Calculated properties

r2SCAN+rVV10 run on orthorhombic MgGaO(BO3) (Pnma) finished: magnetic moment = 0.0 μB per atom
Ziman's formula (on r2SCAN's electron-phonon coupling, with PBEsol's spin-orbit correction) run on tetragonal Ta5Sb4 (I4/m) finished: d ln ρe-ph/dT at room temperature (r2SCAN, SOC-corrected where applicable) = 0.352 % per K
hybrid DFT (HSE06) run on monoclinic cadmium metavanadate (C2/m) finished: calculated E_gap = 4.3 eV
hybrid DFT (HSE06) run on HoZnAsO (P4/nmm) (remark: 4f levels left out) finished: calculated E_gap = 1.8 eV
PBEsol, with the gap widened to HSE06's run on AgAl3As2Se2 (P-4m2) finished: electronic part of the relative permittivity after widening the bandgap to that of HSE06 = 6.9, static permittivity εs (HSE06-corrected band gap) = 9.2
DFT (r2SCAN) run on orthorhombic SrPd4Si2 (Cmmm) finished: magnetic moment = 0.0 μB per atom
r2SCANh run on triclinic BGGS (P1) finished: calculated E_gap = 3.9 eV; vs experimental value: BaGa2GeS6 (alloy, R3): band gap = 3.23 eV
optB86b-vdW run on monoclinic Nb3MoTe8 (Pm) finished: ρ = 7.41 g/cc, signed distance to the hull of all other phases (positive above) = 21 meV per atom, total DOS at the Fermi energy = 0.73 per eV per atom
optB86b-vdW run on trigonal CdSbP (P3m1) finished: ρ = 6.32 g/cc, signed distance to the hull of all other phases (positive above) = 157 meV per atom, total DOS at the Fermi energy = 0.36 per eV per atom
linear response in r2SCAN run on ScPdGa (Pnma) finished: λep = 0.63
r2SCAN+rVV10 run on tetragonal Fe3Ni2 (P4/mmm) finished: ωp,mid/ωp,max (principal values) = 1, solar-weighted absorptance of a planar surface = 35 %, visible light transmission (VLT) at 10 nm film thickness = 18 %, plasmonic quality factor −ε1/ε2 at 633 nm = 0.10, reflectance at 633 nm = 61 %, 633 nm reflectivity contrast between light polarizations = 8 points
HSEsol run on BiTiNbO6 (Pna21) finished: magnetic moment = 0.0 μB per atom
hybrid DFT (HSE06) run on cubic polonium(IV) oxide (Fm-3m) finished: calculated E_gap = 2.6 eV
DFT (r2SCAN) run on LaNbSi3 (I4mm) finished: shear modulus of elasticity = 45 GPa, Young's modulus of elasticity = 116 GPa
r2SCAN+rVV10 run on rhombohedral CdGaPS (R3m) finished: formation energy = -0.6 eV atom⁻¹
linear response in PBEsol run on hexagonal Y3NiZn3Ge2 (P-62m) finished: λep = 0.32
DFT (r2SCAN) run on Zr5N2 (C2/c) finished: room-temperature resistivity = 97 μΩ cm
DFT (r2SCAN) run on V-phase Ti4Ni4Si7(5 0 1) slab, spin polarization neglected finished: E_vac − EF = 4.4 eV
hybrid DFT (HSE06) run on trigonal bismuth tellurium iodide (P3m1) finished: calculated E_gap = 1.7 eV; vs experimental value: band gap = 0.36 eV (trigonal polar layered, optical spectroscopy)
DFT (r2SCAN) run on hexagonal LiCaPb (P-6m2) finished: ρ = 5.47 g/cc, signed distance to the hull of all other phases (positive above) = -23 meV per atom, E_coh per atom = 2.76 eV atom⁻¹, total DOS at the Fermi energy = 0.33 per eV per atom
DFT (r2SCAN) run on tetragonal Ti2NbAl5 (P4/mmm) finished: shear modulus of elasticity = 91 GPa, Young's modulus of elasticity = 221 GPa
r2SCANh run on monoclinic CaGe4O9 (C2) finished: formation energy = -2.1 eV atom⁻¹
Boltzmann equation in r2SCAN run on tetragonal Zn3BeSe4 (I-42m), temperature: 300 finished: mean κ_lat at room temperature obtained by solving the phonon Boltzmann equation with r2SCAN force constants = 15.16 W/(m·K), smallest principal value of the lattice thermal conductivity tensor at room temperature calculated with the r²SCAN functional = 14.6 W/(m·K), κL anisotropy (max/min) at room temperature from the r²SCAN phonon BTE = 1.06, r2SCAN BTE mode-averaged phonon linewidth normalized by frequency at room temperature = 0.67 %, ratio of coherence conductivity κc to total lattice thermal conductivity κL at room temperature (BTE with the r2SCAN functional) = 0.71 %
Boltzmann equation in PET-MAD, on a structure that the potential relaxed and DFT didn't run on alpha-Ga4GeO8 (C2/m), temperature: 300, grain: 20 finished: coherence fraction κC/κL at room temperature (MLIP, BTE) = 2.51 %, relative weight of the four-phonon channel in the scattering of phonons that carry heat, from MLIP-based Boltzmann transport at room temperature = 4.7 %, phonon mean free path at which the normalized cumulative κL reaches 0.5 (BTE with an MLFF, T = 300 K) = 50.3 nm, lattice thermal conductivity κa at room temperature (Boltzmann transport, ML potential) = 9.03 W/(m·K), lattice contribution to the thermal conductivity along b at room temperature (Boltzmann transport, ML interatomic potential) = 22.27 W/(m·K), κph ∥ c (300 K, BTE, ML potential) = 12.86 W/(m·K)
Ziman's formula (on r2SCAN's electron-phonon coupling, with PBEsol's spin-orbit correction) run on rhombohedral ordered Hf1.5Zr0.5C (R-3m) finished: d ln ρe-ph/dT at room temperature (r2SCAN, SOC-corrected where applicable) = 0.395 % per K
r2SCAN with independent particles and HSE06's gap, where absorption reaches 1 per μm run on Cd2SiO4 (R-3) (remark: 0.48 eV above the gap) finished: absorption onset (α = 1 μm⁻¹) = 3.93 eV
DFT (r2SCAN) run on monoclinic Li2Ta3N5(0 1 0) slab (C2/m) finished: γ_surf = 1.2 J/m^2
hybrid DFT (HSE06) run on tetragonal La6Ge3N2 (I4/mmm) finished: atomic volume = 27 A^3/atom
DFT-PBEsol run on Nd2Co2Al (Immm) finished: shear modulus of elasticity = 26 GPa, Young's modulus of elasticity = 70 GPa
r2SCAN+rVV10 run on RbSmSe4 (P4/nbm) finished: atomic volume = 29 A^3/atom
Boltzmann equation in the hybrid HSE06, with Ag's mass set to 63.5 run on cubic AgCo4InSe8 (F-43m), temperature: 300, mass of: Ag, mass: 63.5 finished: relative coherence contribution to the lattice thermal conductivity at room temperature (BTE, HSE06, mass of one element modified) = 2.01 %, proportion of heat-carrying phonon scattering due to 4-phonon interactions at room temperature (Peierls-Boltzmann equation, HSE06 hybrid functional, one element assigned a different mass) = 5.0 %, MFP above which phonons carry half of the heat at room temperature (HSE06 Boltzmann transport, mass of one element altered) = 154.7 nm, κL along a at room temperature (HSE06 BTE, one element's mass changed) = 10.45 W/(m·K), lattice thermal conductivity along the b axis at room temperature from the Boltzmann transport equation in HSE06 with the atomic mass of one element changed = 10.45 W/(m·K), lattice thermal conductivity along the c axis at room temperature (BTE, HSE06) with the atomic mass of one element altered = 10.45 W/(m·K)
DFT (r2SCAN) run on zinc-blende BeS (F-43m) finished: formation energy = -1.2 eV atom⁻¹; vs experimental value: formation enthalpy = -55.8 kcal/mol (298 K)